Computed values

NaGe3P3 in Pmc21, on the r2SCAN structure by DD-r2SCANH with spin-orbit coupling => theoretical band gap 1.95 eV [observed: optical gap = 2.06 eV (at an unstated temperature, by diffuse reflectance)]
tetragonal trizinc diarsenide (Zn3As2) in No. 137 by B3LYP => volume 22.1 Å³ per atom [observed: volume = 20.33 Å³/atom (diffraction)]